Simulation summary

| Crystal | Symmetry | System | expt. | Functional | Remark | Result |
|---|---|---|---|---|---|---|
| InGa3P2Sb2 | Amm2 | - | - | TPSS | - | calculated VBM–CBM gap 0.00 eV |
| ZrGeO4 | I41/a | - | bulk modulus = 238 GPa (high-pressure angle-dispersive powder X-ray diffraction) | PBEsol | - | bulk modulus 224 GPa |
| ZnCdGeSiAs4 | I-4 | - | - | HISS | - | enthalpy of mixing ΔH$_{mix}$ from the I-42m end members Zn$_2$GeSiAs$_4$ and Cd$_2$GeSiAs$_4$ 6.995 meV/atom |
| trigonal La5 O9 Y1 | P3m1 | - | - | r²SCAN | without LO-TO splitting | maximum zone-center phonon frequency (no LO-TO splitting) 546 cm-1 |
| monoclinic Cs2 Li1 Na3 P2 | Pm | - | - | SG4 | - | m$_h$* (harmonic average over directions) 1.071 m₀; highest Γ-point phonon frequency of the simulation cell 303.6 cm-1 |
| MoSi5C6 | P3m1 | - | - | HSE06 | - | E$_f$ -0.08 eV atom⁻¹ |
| tetragonal C1 Nb1 W1 | P4/nmm | - | - | r²SCAN | - | density of states N(E) averaged over approximately E$_F$ ± 0.2 eV 0.476 states/eV per atom; orientationally averaged unscreened plasma frequency 6.580 eV; bare in-plane plasma frequency ω$_p$,ab 6.494 eV; intraband plasma energy for polarisation parallel to the c axis 6.747 eV; ρ × λ (directional average) 8.351 10⁻¹⁶ Ω m²; in-plane ρλ product 8.800 10⁻¹⁶ Ω m² |
| tetragonal Co1 La1 P1 | I4$_1$md | ε$_{biax}$ = +1.6% in the (001) plane | - | BEEF-vdW | - | calculated VBM–CBM gap 0.00 eV |
| trigonal Au2 Ba1 Ga2 Mg1 | P-3m1 | - | - | LDA | - | density of states N(E) averaged over approximately E$_F$ ± 0.2 eV 0.460 states/eV per atom |
| Co3Ni2 | C2/m | - | - | PBEsol | without LO-TO splitting | maximum zone-center phonon frequency (no LO-TO splitting) 277 cm-1 |
| rhombohedral Ge3 S2 Se3 Sn2 | R3m | -0.75% [0001] uniaxial strain | - | HSEsol | - | calculated direct gap E$_g$,dir 0.400 eV |
| orthorhombic ordered Hf$_{0.5}$Ti$_{0.5}$Nb$_3$ | Cmmm | - | - | MACE-MPA-0 (machine-learned potential) | - | lowest zone-center optical phonon frequency (negative if imaginary) 66.35 cm-1 |
| TeS2 | R-3m | -2% biaxial strain in the (0001) plane | - | r²SCAN+D3(BJ) | - | volume 24.2 Å³ per atom |
| tetragonal Ca1 La1 Zn1 | I4mm | - | - | HSE06 | without LO-TO splitting | maximum zone-center phonon frequency (no LO-TO splitting) 146 cm-1 |
| tetragonal Ga1 Ge1 K1 Se4 | I-4 | - | - | r²SCAN | - | ε(0) 8.1 |
| tetragonal Co2 Lu1 | I4$_1$/amd | - | - | r²SCAN | - | density of states N(E) averaged over approximately E$_F$ ± 0.4 eV 0.822 states/eV per atom; spin polarisation of the electronic states near the Fermi level -55.15 %; largest single-site spin moment (m$_{max}$) 1.505 μ_B |
| monoclinic Ca1 Ga1 H5 | P2$_1$ | ε$_{biax}$ = +1% in the (001) plane | - | r²SCAN | - | lowest zone-center optical phonon frequency (negative if imaginary) 65.41 cm-1 |
| monoclinic Mo5 Sc1 | C2/m | - | - | r²SCAN+SOC | - | density of states N(E) averaged over approximately E$_F$ ± 0.2 eV 0.656 states/eV per atom |
| rhombohedral Al4 As3 Ga1 P2 | R3m | - | - | PBEsol | doubtful | lattice thermal conductivity κ$_L$ along c at room temperature 25.79 W/(m·K) |
| trigonal Cd2 Mg2 S1 Te3 | P3m1 | - | - | HSE06 | - | calculated direct gap E$_g$,dir 1.939 eV; m$_h$* (harmonic average over directions) 0.360 m₀ |
| monoclinic Ag1 Sn3 Sr2 | Cm | - | - | rev-vdW-DF2 | - | E$_f$ -0.46 eV atom⁻¹ |
| cubic Co4 Ge4 Nb1 Ta3 | P-43m | +0.5% [110] uniaxial strain | - | MACE-MPA-0+D3(BJ) (machine-learned potential) | - | strain energy per atom 0.220 meV/atom; tension-positive uniaxial stress 0.941 GPa |
| orthorhombic Fe1 Ni4 | Immm | ε$_{biax}$ = +1.5% in the (100) plane | unstrained Ni0.8Fe0.2 (alloy, Fm-3m): saturation moment per atom = 1 μB | r²SCAN | - | magnetization M 1.17 μ_B/atom |
| trigonal Mo3 S3 Se2 Te1 | P3m1 | [1-100] axis strained by +1.6%, remaining dimensions unchanged | - | GFN1-xTB (tight binding) | doubtful: it relaxed to a cell whose proportions differ from the given one's by over 8%; without LO-TO splitting | maximum zone-center phonon frequency (no LO-TO splitting) 377 cm-1 |
| cubic Sn1 Ti3 | Pm-3n | - | - | PBEsol | - | volume 17.3 Å³ per atom |
| monoclinic Ba1 Ni1 O4 Sr2 | C2/c | - | - | SOGGA11 | - | magnetization M 0.25 μ_B/atom |
| hexagonal Ag1 Al2 Au1 O4 | P-6m2 | - | - | PET-OMat-S (machine-learned potential) | - | elastic tensor component C$_{44}$ 32.37 GPa; Poisson's ratio (Hill) 0.308 |
| rhombohedral Al4 In1 P1 Sb4 | R3m | - | - | MS-PBEl | - | volume 29.1 Å³ per atom |
| orthorhombic Hf2 N3 Sc1 | Immm | - | - | r²SCAN | - | calculated density 10.71 g/cm^3; nearest-neighbor distance averaged over all atoms 2.248 Å; lattice parameter a 3.190 Å; lattice parameter b 4.506 Å; c-axis lattice parameter 9.580 Å; avg. NN distance at the Hf site (6 neighbors) 2.253 Å |
| cubic C1 Ga2 Ti6 | Fm-3m | - | - | MACE-MPA-0 (machine-learned potential) | - | lowest zone-center optical phonon frequency (negative if imaginary) 98.82 cm-1 |
| Cs2Y2MgZnSe6 | Amm2 | - | - | r²SCAN | - | lowest zone-center optical phonon frequency (negative if imaginary) 35.39 cm-1; ⟨ε$_∞$⟩ 4.694; long-wavelength refractive index n$_∞$ averaged over polarisation directions 2.167 |
| orthorhombic Si1 Ta1 | Pnma | +0.5% [001] uniaxial strain | - | HSEsol+SOC | - | volume 14.9 Å³ per atom |